Calculated properties

r²SCAN+rVV10 gives orthorhombic N2 O1 Si2 (space group Cmc21) a formation energy of -1.87 eV/atom. As measured, N2 O1 Si2 (Cmc21) has a formation enthalpy of -925 kJ/mol (sinoite, 298.15 K).

PBE0@PBE gives a sheet of WSeTe (space group R3m) (1 layer) a computed bandgap of 2.59 eV.

PBE predicts that neutral V_N in rhombohedral ordered Ti0.5Zr0.5N (space group R-3m) (supercell size: 28 atoms, reference: pure elements) has a formation enthalpy of 2.71 eV.

PBE0 predicts that N substituting for O (site 3 of 3) in Ta2O5 (space group Pmmn) (10% N) (remark: doubtful: the moment doesn't fit the electron count, so bands are partly filled on this k-mesh) has a computed largest energy gap near the Fermi level of 0.896 eV, a computed energy gap between occupied and unoccupied states of 0.000 eV, a net magnetic moment of the simulation cell (spin only) of 0.500 μ_B and a highest spin moment of any atom of 0.344 μ_B. When undoped Ta2O5 (phase not stated) is measured, the band gap is 3.9 eV.

PET-OMat-S+D3(BJ) (machine-learned potential) predicts that neutral Pt_Y in cubic Bi1 Pt1 Y1 (space group F-43m) (supercell size: 24 atoms, reference: pure elements) has a formation enthalpy of 4.42 eV.

r²SCAN predicts that the (001) face of cubic Mo (space group Im-3m) (thickness t = 11.0 Å) has a WF of 3.83 eV. Experiment gives it a work function of 4.4 eV (single crystal, (001) face).

PBEsol gives Se_Br in a sheet of As1 Br1 Mo1 (substitution level 1/12) (remark: doubtful) a WF of 5.83 eV.

PBE gives the (100) face of t-ZrO2 (thickness t = 3.6 Å) a valence band maximum below the vacuum level of 6.25 eV.

PBEsol+D3 gives the (110) face of tetragonal Al1 Cu1 Te2 (space group I-42d) (thickness t = 8.6 Å) (remark: doubtful: it includes the strain energy of another functional's geometry) a surface energy per unit area of 0.57 J/m^2.

LDA predicts that a freestanding sheet of Bi2Te3-type In2Te3 (space group R-3m) (2-layer slab) has a cleavage energy of 0.39 J/m^2.

PBEsol predicts that rhombohedral C1 Ge4 Si5 (space group R3m) has a formation energy of 0.23 eV/atom.

PBEsol predicts that neutral V_Mg in trigonal ordered Mg0.5Zn0.5Se (space group P3m1) (supercell size: 36 atoms, reference: pure elements) has a formation enthalpy of 4.74 eV.

LDA gives the (0001) face of hexagonal Ni3 Sn1 (space group P63/mmc) (thickness t = 10.5 Å) a WF of 4.85 eV.

PBE predicts that a vanadium substitutional on tellurium in tetragonal Hg1 O6 Te1 W1 (space group P-421m) (substitution level 1/4) has a net magnetic moment of the simulation cell (spin only) of 0.999 μ_B and a highest spin moment of any atom of 0.737 μ_B.

PBE+D3(BJ) gives a freestanding sheet of hexagonal S2 W1 (space group P63/mmc) (2-layer slab) an EA of 3.91 eV. In experiments on S2 W1 (R3m), the electron affinity is 3.62 eV (film, 1 layer, inverse photoemission with UPS).

PBE predicts that the (100) face of D022-TiGa3 (space group I4/mmm) (thickness t = 7.6 Å) has a WF of 4.37 eV.

PBEsol predicts that the (001) face of NaCl-type ScBi (thickness t = 15.0 Å) has a WF of 4.21 eV.

r²SCAN predicts that Cd_Sn (3-fold site) in rhombohedral As3 Sn4 (space group R-3m) (substitution level 1/16) (remark: doubtful: the average over energy may be far from the value at the Fermi level itself, and can even change the other way) has a D(E) averaged from about 0.4 eV below to about 0.4 eV above EF of 0.333 states/eV per atom.

PBEsol gives the (10-10) face of hexagonal Os (space group P63/mmc) (thickness t = 7.1 Å) a WF of 5.31 eV. Experiment gives it a work function of 5.34 eV (single crystal, (10-10) face).

PBE gives the (001) face of bcc Fe (thickness t = 18.5 Å) a WF of 3.89 eV. Measurements on it find a work function of 4.4 eV ((001) face, approximate value).

WC gives cubic Gd1 Tl3 (space group Pm-3m) a magnetic moment of 1.76 Bohr magnetons per atom.

PBEsol+U gives cubic Hf1 O6 Sr2 Ti1 (space group Fm-3m) (remark: doubtful: the cell and its end members may not have kept one structure) a mixing energy relative to SrTiO3 and SrHfO3 in the Pm-3m structure of -1.225 meV per atom.

LDA gives the (110) face of tetragonal ordered Sc0.5Al0.5N (space group P4/mmm) (thickness t = 4.3 Å) (remark: doubtful: it includes the strain energy of another functional's geometry) a surface energy per unit area of 1.42 J/m^2.

rev-vdW-DF2 gives a freestanding sheet of tetragonal ordered FeSe0.5Te0.5 (space group P4mm) (1L) (remark: doubtful) a WF of 4.42 eV.

PBEsol gives the (11-20) face of trigonal Be1 S3 Zn2 (space group P3m1) (thickness t = 3.7 Å) an EA of 2.99 eV.

PET-MAD-S 1.6 (machine-learned potential) gives the (100) surface of In (space group I4/mmm) (8.4 Å film) a surface energy per unit area of 0.39 J/m^2. In experiments on In (I4/mmm), the mean surface energy is 0.674 J/m² (high temperature, near melting point).

HSE06 predicts that the (100) face of tetragonal As4 Ga1 In4 P1 (space group I-4m2) (thickness t = 8.4 Å) has a computed minimum direct band gap of 1.613 eV.

PBEsol predicts that the (11-20) face of hexagonal In1 Sc2 (space group P63/mmc) (thickness t = 7.5 Å) has a D(E) averaged from about 0.2 eV below to about 0.2 eV above EF of 1.404 states/eV per atom.

LDA gives the (110) face of tetragonal Si1 Zr3 (space group P42/n) (thickness t = 7.7 Å) a D(E) averaged from about 0.2 eV below to about 0.2 eV above EF of 1.105 states/eV per atom.

r²SCAN predicts that cubic Ag3 Pd1 (space group Pm-3m) (remark: doubtful: it includes the strain energy of another functional's geometry) has a ΔH_mix from the Fm-3m end members Ag and Pd of -69.68 meV per atom.

LDA gives Cu3ZrZn2 (space group P-3m1) (remark: doubtful: it includes the strain energy of another functional's geometry) a formation energy of -0.14 eV/atom.

HSE06 gives monoclinic Ga1 N10 Sc8 Y1 (space group P2/m) (remark: doubtful: it includes the strain energy of another functional's geometry) a mixing energy relative to Sc4GaN5 and Sc4YN5 in the R-3m structure of 19.80 meV per atom.